Simulation summary

Ge3C2S2 (space group P3, trigonal), under biaxial strain of +1% in the (0001) plane / LDA / DOS near EF (about ±0.4 eV): 0.176 states/eV per atom
LaRbO2 (space group R-3m, rhombohedral) / MS2 / conduction-band effective mass: 0.66 m0
ZrHfSr2O6 (space group P4/mmm, tetragonal) / GW (G₀W₀@PBE) / calculated smallest direct gap: 5.356 eV
HgSnSe2 (space group P4/mmm, tetragonal), at p = 1.5 GPa / PBE / DOS near EF (about ±0.2 eV): 0.261 states/eV per atom / ⟨vF⟩: 7.679 10⁵ m/s
Mo2Se3Te (space group P3m1, trigonal), under biaxial strain of +1% in the (0001) plane / GW (G₀W₀@PBE) / calculated band gap: 0.95 eV [lab value: Mo2Se3Te (alloy, P63/mmc): optical gap = 1.42 eV (1 layer, photoluminescence peak)]
LiGaAs2O7 (space group C2) / PBEsol / mean bond length between the Ga site and its 6 nearest neighbours: 1.972 angstrom
Sb2O3 (space group P-421c) / HSE06@PBE / calculated smallest direct gap: 2.799 eV [lab value: Sb2O3 (Pccn): optical gap = 3.32 eV (taking the transition as direct, at an unstated temperature, by diffuse reflectance, on a powder)]
NaGaS2 (space group P-6m2) / PBE+rVV10L (remark: doubtful: it includes the strain energy of another functional's geometry) / formation energy: -0.24 eV/atom
15R-silicon carbide, +1.5% (0001) biaxial strain, out-of-plane dimension fixed / BLYP / conduction-band effective mass: 0.37 m0 [lab value: unstrained SiC (15R, R3m): electron mass = 1 m_e]
yttrium tantalate (space group Cmmm, orthorhombic) / HSE06 / calculated band gap: 4.26 eV [lab value: YTaO4 (phase not stated): optical gap = 5.0 eV (luminescence excitation spectrum)]
Cs4CdNi3F12 (space group R-3m), +3.6% biaxial strain in the (0001) plane / r2SCAN / volume: 17.4 Å^3/atom [lab value: unstrained Cs4CdNi3F12 (R-3m): volume = 16.70 Å³/atom (diffraction)]
perovskite BaZrS3 (space group Pnma), +3% biaxial strain in the (010) plane / PBE / hole effective mass mh* harmonically averaged over directions: 0.368 m0
Sn4S3Se (space group C2/m, monoclinic) / HSE06@PBE (remark: doubtful: the step to a band edge, which was taken from another method's bands, may not hold here) / calculated band gap: 0.00 eV [lab value: SnS0.75Se0.25 (alloy, orthorhombic, Pnma): smallest direct gap = 1.2 eV (film, UV-Vis transmission)]
vanadium nitride (space group P63/mmc, hexagonal), at p = 9 GPa / PBE / N(EF): 0.480 states/eV per atom
Ru3Co (space group R-3m), on the lattice of Ru3Rh / PBEsol / basal-plane ρλ: 4.089 10⁻¹⁶ Ω m² / c-axis resistivity–mean free path product: 5.782 10⁻¹⁶ Ω m²
CrTi3ZrN5 (space group I4mm, tetragonal) / AM05 / calculated band gap: 0.00 eV
InScYN3 (space group I4mm, tetragonal), under biaxial strain of -1% in the (100) plane / PBE (remark: doubtful) / mean high-frequency relative permittivity: 10.52 / orientationally averaged refractive index in the long-wavelength limit: 3.243
LiBO2 (space group P21/c), -1.5% biaxial strain in the (001) plane, other dimensions held / r2SCAN / conduction-band effective mass: 0.63 m0
SrAlSn (space group P-6m2) / PBEsol / elastic stiffness constant C13: 16.35 GPa / elastic stiffness constant C33: 56.61 GPa / elastic stiffness constant C44: 30.03 GPa / isotropic Poisson ratio (VRH): 0.217 / polycrystalline longitudinal sound velocity: 4.262 km s⁻¹ / polycrystalline transverse sound velocity: 2.562 km s⁻¹
beta-silicon nitride (space group P63/m, hexagonal), at p = 4 GPa / PBEsol / volume: 10.3 Å^3/atom [lab value: Si3N4 (P63/m) at ambient pressure: volume = 10.39 Å³/atom (200 K, diffraction)]
MnSbSe2I (space group C2/m), spins ferromagnetic / r2SCAN / maximum local spin moment: 4.450 μ_B
OsSbSe (space group P21/c, monoclinic), under biaxial strain of +0.8% in the (001) plane / PBEsol / unit-cell parameter a: 6.420 angstrom / cell length b: 6.345 angstrom / c: 6.397 angstrom / ρ_calc: 10.85 g/cm³ / mean nearest-neighbour (NN) spacing: 2.514 angstrom / minimum first-shell distance around Se: 2.451 angstrom [lab value: unstrained OsSbSe (arsenopyrite type, P21/c): density = 10.89 g/cm³ (298 K, X-ray density)]
HfMoS3Te (space group P3m1), +2% biaxial strain in the (0001) plane / rev-vdW-DF2 / DOS near EF (about ±0.2 eV): 0.281 states/eV per atom / elastic strain energy: 10.47 meV per atom / direction-averaged in-plane stress σip (positive for tension): 3.854 GPa
2H-tungsten diselenide, under biaxial strain of +3.6% in the (0001) plane / GFN1-xTB (tight binding) / elastic strain energy: 28.83 meV per atom / direction-averaged in-plane stress σip (positive for tension): 6.442 GPa
AlInPAs (space group Pmm2, orthorhombic), uniaxial [001] strain of -0.5% / PBEsol / unit-cell parameter a: 4.074 angstrom / cell length b: 4.101 angstrom / c: 5.743 angstrom / ρ_calc: 4.287 g/cm³ / mean nearest-neighbour (NN) spacing: 2.450 angstrom / minimum first-shell distance around As: 2.459 angstrom
YGdN2 (space group P4/mmm, tetragonal) / PBEsol / volume: 14.6 Å^3/atom
titanium dioxide (space group P42/nmc, tetragonal), in the unit cell of HfO2 / PBEsol (remark: without LO-TO splitting) / highest phonon wavenumber at q = 0 (without LO–TO splitting): 577 1/cm [lab value: unstrained TiO2 (rutile, P42/mnm): highest zone-centre phonon = 826 cm⁻¹ (single crystal, B2g mode)]
TiNaKO3 (space group C2/c, monoclinic), uniaxial [010] strain of -1.5% / PBEsol (remark: doubtful) / hole effective mass mh* harmonically averaged over directions: 2.304 m0
rhombohedral KNbO3 (space group R3m), started as Cc / LDA (remark: doubtful: it includes the strain energy of another functional's geometry) / formation energy: -2.94 eV/atom [lab value: KNbO3 (orthorhombic perovskite, Amm2): formation enthalpy = -1336 kJ/mol (powder, 298 K, oxide melt solution calorimetry with thermochemical cycle)]
wurtzite lithium fluoride, under biaxial strain of +2% in the (0001) plane / PBEsol+D3(BJ) / calculated band gap: 7.36 eV [lab value: unstrained LiF (Fm-3m): band gap = 13.6 eV (direct, at zone centre)]
GaInN2 (space group P3m1, trigonal), +1% uniaxial deformation along [0001], cell otherwise fixed / revPBE / calculated smallest direct gap: 0.259 eV [lab value: In0.5Ga0.5N (alloy, wurtzite, P63mc): band gap = 1.75 eV (film, 295 K, optical absorption)]
PdCo2 (space group P-3m1, trigonal), uniaxial [0001] strain of -1.5% / PBE / unit-cell parameter a: 2.639 angstrom / c: 6.207 angstrom / ρ_calc: 9.948 g/cm³ / mean nearest-neighbour (NN) spacing: 2.487 angstrom / minimum first-shell distance around Pd: 2.639 angstrom / d_max from Pd to its first coordination shell: 2.651 angstrom